compound; system; experimental value; theory; J1 (r2SCAN+U, FM positive) [meV]; Σj Jij (r2SCAN+U) [meV]; Curie–Weiss temperature from r2SCAN+U [K]
rock-salt europium sulfide; U: 6.6; Curie-Weiss temperature = 19 K; r²SCAN+U, on the try's structure; 0.940; 7.2; 36